Computed values

formula & space group & case & theory & remark & result & observed \\
\hline
trigonal Mg2Zn2Se3Te & P3m1 & - & DFT (r2SCAN) & - & calculated lowest direct band-gap energy E_dir 1.290 eV & - \\
Ga3Cu3SeS5 & P31m & - & hybrid DFT (HSE06) & - & calculated lowest direct band-gap energy E_dir 1.625 eV & - \\
orthorhombic YTaN2O & Fmmm & - & hybrid DFT (HSE06) & - & calculated lowest direct band-gap energy E_dir 1.939 eV; direction-averaged hole mass mh (harmonic mean) 0.360 m₀ & YTaN2O (alloy, Pnma): band gap = 2.1 eV (diffuse reflectance) \\
triclinic C18H12ClN3O3 & P-1 & - & HSE06+D3 & - & calculated lowest direct band-gap energy E_dir 3.123 eV & - \\
tetragonal magnesium gold indium sulfide Mg2AuInS4 & I-42m & +1% equibiaxial strain in (001) & hybrid DFT (HSE06) & - & calculated lowest direct band-gap energy E_dir 2.207 eV; direction-averaged hole mass mh (harmonic mean) 0.560 m₀; energy difference ΔE with respect to the unstrained lattice 0.774 meV per atom; ⟨σ∥⟩ (tension positive) 0.557 GPa & - \\
Zr2Pd2InP & I-42d & +1.5% biaxial strain in the (100) plane & hybrid DFT (HSE06) & - & calculated lowest direct band-gap energy E_dir 0.634 eV; median optical transition energy 2.771 eV & - \\
triclinic cadmium gold fluoride CdAuF5 & P-1 & -2.25% equibiaxial strain in (001) & CAM-B3LYP & - & calculated lowest direct band-gap energy E_dir 7.884 eV & - \\
LaYScAlO6 & R3 & - & hybrid DFT (HSE06) & - & calculated lowest direct band-gap energy E_dir 6.052 eV & - \\
triclinic CuAg3Zn2Si2S8 & P1 & under uniaxial strain of -1% in the [010] direction & hybrid DFT (HSE06) & - & calculated lowest direct band-gap energy E_dir 2.574 eV & - \\
monoclinic Mg2Cd5STe6 & Cm & under uniaxial strain of +1% in the [010] direction & MS-PBEl & - & calculated lowest direct band-gap energy E_dir 1.267 eV & - \\
monoclinic Mg4Sn2S3Se3 & Cm & - & DFT (LDA) & - & calculated lowest direct band-gap energy E_dir 1.051 eV & - \\
orthorhombic strontium calcium titanium oxide SrCa3Ti4O12 & Amm2 & - & hybrid DFT (HSE06) & - & calculated lowest direct band-gap energy E_dir 3.634 eV & - \\
Ag2GaAsSe4 & I-4 & - & hybrid DFT (HSE06) & - & calculated lowest direct band-gap energy E_dir 1.790 eV; median optical transition energy 4.294 eV & - \\
orthorhombic Ag3PSe4 & Pmn21 & - & PBEsol0 & - & calculated lowest direct band-gap energy E_dir 2.147 eV & - \\
rhombohedral barium molybdenum tungsten oxide Ba6MoW3O18 & R3 & - & DSH & - & calculated lowest direct band-gap energy E_dir 5.818 eV & - \\
monoclinic C14H8Se2 & P21/c & +1% equibiaxial strain in (100) & HSE06+D3(BJ) & - & calculated lowest direct band-gap energy E_dir 3.153 eV; direction-averaged hole mass mh (harmonic mean) 3.050 m₀ & - \\
monoclinic C2I4O2Pt2 & C2/c & under 6 GPa pressure & optB88-vdW & - & calculated lowest direct band-gap energy E_dir 1.358 eV & - \\
orthorhombic bismuth molybdenum nitride BiMoN3 & Ama2 & under uniaxial strain of +2% in the [100] direction & hybrid DFT (HSE06) & - & calculated lowest direct band-gap energy E_dir 1.840 eV; energy difference ΔE with respect to the unstrained lattice 3.754 meV per atom; uniaxial stress σ (positive in tension) 3.938 GPa & - \\
tetragonal barium aluminum silver oxide Ba2AlAgO4 & P4/mmm & - & hybrid DFT (HSE06) & - & calculated lowest direct band-gap energy E_dir 3.329 eV; polycrystalline shear modulus in the Voigt-Reuss-Hill approximation 42.25 GPa; VRH Young's modulus 111.3 GPa; elastic constant C11 157.0 GPa; elastic constant C12 84.34 GPa; elastic constant C13 70.12 GPa & - \\
Pb2CdBr6 & P-31m & - & r2SCAN+rVV10 & - & calculated lowest direct band-gap energy E_dir 3.167 eV & - \\
orthorhombic Br & Cmce & under 4 GPa pressure & HSE06+D3 & - & calculated lowest direct band-gap energy E_dir 2.833 eV; direction-averaged hole mass mh (harmonic mean) 0.445 m₀ & - \\
tetragonal rubidium titanium tungsten nitride Rb2TiWN4 & I-4 & fixed K2TiWN4 cell & hybrid DFT (HSE06) & - & calculated lowest direct band-gap energy E_dir 3.047 eV; elastic constant C11 148.8 GPa; elastic constant C12 48.14 GPa; elastic constant C13 61.75 GPa; elastic constant C33 99.70 GPa; elastic constant C44 -31.96 GPa & - \\
tetragonal potassium lithium zinc telluride KLiZnTe2 & I-4m2 & - & DFT (LDA) & - & calculated lowest direct band-gap energy E_dir 1.473 eV & - \\
hexagonal zinc selenide ZnSe & P63/mmc & - & hybrid DFT (HSE06) & doubtful & calculated lowest direct band-gap energy E_dir 1.952 eV & ZnSe (F-43m): band gap = 2.7 eV (p-type) \\